vdW-DF-cx gives a 2D sheet of ordered PtS0.75Se1.25 in Pm, monoclinic (layer count 2) (remark: doubtful) a VBM depth below vacuum of 5.26 eV.

r2SCAN meta-GGA predicts that the (100) surface of PbSnS2 in Pmmn (4.1 Å film) has a VBM depth below vacuum of 4.99 eV.

r2SCAN meta-GGA gives a (001)-oriented GeMg2O4 surface in Fddd, orthorhombic (13.5 Å slab) a VBM depth below vacuum of 7.03 eV.

HISS gives a (110)-oriented Fr2Se3 surface in Cmc2_1, orthorhombic (19.5 Å slab) a VBM depth below vacuum of 4.50 eV.

TASK predicts that the (110) surface of Sr2PtH6 in Cmce (5.1 Å film) has a VBM depth below vacuum of 4.48 eV.

r²SCAN+rVV10 gives a (010)-oriented MgO3V surface in Cmcm, orthorhombic (10.1 Å slab) a VBM depth below vacuum of 5.20 eV.

r2SCAN meta-GGA gives a (100)-oriented HgS4SeZn4 surface in Imm2, orthorhombic (7.8 Å slab) a VBM depth below vacuum of 5.88 eV.

vdW-DF-cx predicts that a (101)-oriented MoO6V2 surface in P4_2/mnm, tetragonal (8.1 Å slab) has a VBM depth below vacuum of 5.66 eV.

HISS gives a (010)-oriented ordered Cd0.5Zn0.5S surface in Pmc2_1, orthorhombic (20.6 Å slab) a VBM depth below vacuum of 6.84 eV.

r2SCAN meta-GGA predicts that a (100)-oriented O4SiTi surface in P-42_1m, tetragonal (4.4 Å slab) has a VBM depth below vacuum of 8.36 eV.

HSE06@PBE gives a (10-10)-oriented Al2B3GaN6 surface in P31m, trigonal (12.8 Å slab) a VBM depth below vacuum of 5.83 eV.

DFT-LDA gives the (110) surface of NaTaN2 in I-42d (15.0 Å film) a VBM depth below vacuum of 4.17 eV.

HSEsol gives a (001)-oriented BeGeTe4Tl2 surface in I-42m, tetragonal (6.5 Å slab) a VBM depth below vacuum of 4.99 eV.

HISS gives a (10-10)-oriented Pb2S2SeSn surface in P-3m1, trigonal (10.9 Å slab) a VBM depth below vacuum of 5.17 eV.

DFT (PBEsol) gives a (11-20)-oriented ordered AlP0.4Sb0.6 surface in R3m, rhombohedral (4.2 Å slab) a VBM depth below vacuum of 5.48 eV.

r²SCAN+rVV10 gives a 2D sheet of I6Mn2Pb in C2/m, monoclinic (layer count 2) a VBM depth below vacuum of 6.08 eV.

TM gives a (11-20)-oriented CdSe2Te3Zn4 surface in R3m, rhombohedral (8.4 Å slab) a VBM depth below vacuum of 5.45 eV.

HSE06+D3 predicts that a 2D sheet of PtS2 in R-3m, rhombohedral (1 layer thick) has a VBM depth below vacuum of 7.00 eV.

HSE12+SOC gives a 2D sheet of CaIMgSb in R-3m, rhombohedral (layer count 2) a VBM depth below vacuum of 5.49 eV.

HSE06 hybrid DFT predicts that a (001)-oriented Rb2Se5V surface in C2, monoclinic (14.8 Å slab) (remark: not the ground state) has a VBM depth below vacuum of 4.51 eV.

HSE06 hybrid DFT predicts that a (100)-oriented RuSeTe surface in P2_1/c, monoclinic (12.3 Å slab) has a VBM depth below vacuum of 5.19 eV.

HSE06 hybrid DFT gives a (010)-oriented Cu3F2O2 surface in P2_1/c, monoclinic (6.0 Å slab) a VBM depth below vacuum of 6.97 eV.

HSE06@PBE gives a 2D sheet of ordered SnS0.5Se0.5 in Pmc2_1, orthorhombic (layer count 3) (remark: doubtful) a VBM depth below vacuum of 4.60 eV.

Experiment gives O3SrTi (cubic perovskite, Pm-3m) an ionisation energy of 7.5 eV ((001) face, photoelectron spectroscopy). DFT (PBEsol) predicts that a (010)-oriented O3SrTi surface in P2_1/m, monoclinic (3.8 Å slab) has a VBM depth below vacuum of 5.34 eV.

r2SCAN meta-GGA gives the (100) surface of Ba2SbSnP in P21/m (7.4 Å film) a VBM depth below vacuum of 2.94 eV.

DFT (PBEsol) predicts that a (100)-oriented Sb2Sr2Te surface in I4/mmm, tetragonal (4.3 Å slab) has a VBM depth below vacuum of 3.80 eV.

SCAN+rVV10 predicts that a (100)-oriented film of AgBS2 (thickness ≈ 13 Å, indices referred to the ordered cell, Te substituted for the outermost S) has a VBM depth below vacuum of 5.31 eV.

r2SCAN meta-GGA predicts that a (101)-oriented Br4Cl2SeTl2 surface in I4/m, tetragonal (5.8 Å slab) has a VBM depth below vacuum of 6.90 eV.

HSE06 hybrid DFT gives the (11-20) surface of Cd2STe in R3m (6.5 Å film) a VBM depth below vacuum of 6.04 eV.

HISS gives a (001)-oriented Cs2MnSnTe4 surface in Fddd, orthorhombic (12.7 Å slab) a VBM depth below vacuum of 5.03 eV.

r2SCAN meta-GGA gives a (10-10)-oriented ordered Sn0.5Ge0.5 surface in P6_3/mmc, hexagonal (11.2-Å-thick slab passivated with hydrogen) a VBM depth below vacuum of 4.54 eV.

TASK gives a (010)-oriented NaO surface in Immm, orthorhombic (14.5 Å slab) a VBM depth below vacuum of 3.55 eV.